Calculations on ordered Hf2Fe2CuRhAl0.5In1.5 [Fmm2] (+0.5% biaxial strain in the (001) plane) with HSE12s yield a computed bandgap energy of 0.0 eV.

Calculations on HfTiP [P-62m] (-1% uniaxial strain along [11-20]) with PET-MAD-S 1.6 (machine-learned potential) yield a mean atomic volume of 16 Å³ per atom.

With LAK, we obtain for rock-salt indium arsenide (at 3 GPa) a density of states within about 0.2 eV of the Fermi energy of 0.534 states/eV per atom and a mean magnitude of the group velocity on the Fermi surface of 7.507 10⁵ m/s.

With HSE06+D3, we obtain for BiSbSe3 [C2/m] a computed bandgap energy of 1.1 eV.

Calculations on CsGeTaS5 [P-1] (+2.4% biaxial strain in the (001) plane) with PET-OMAD-S (machine-learned potential) yield a mean atomic volume of 27 Å³ per atom.

With MACE-MPA-0 (machine-learned potential), we obtain for ZnAlNSe [R3m] a B_0 of 101 GPa.

Calculations on 1T-NbS2 [P-3m1] with r²SCAN+rVV10 yield a density of states within about 0.2 eV of the Fermi energy of 0.593 states/eV per atom and a mean magnitude of the group velocity on the Fermi surface of 4.575 10⁵ m/s.

Calculations on LuBi (lutetium bismuthide) [Pm-3m] with HSE06 hybrid DFT yield a computed bandgap energy of 0.0 eV. When LuBi (Fm-3m) is measured, the band gap is 0 eV (metallic, no gap).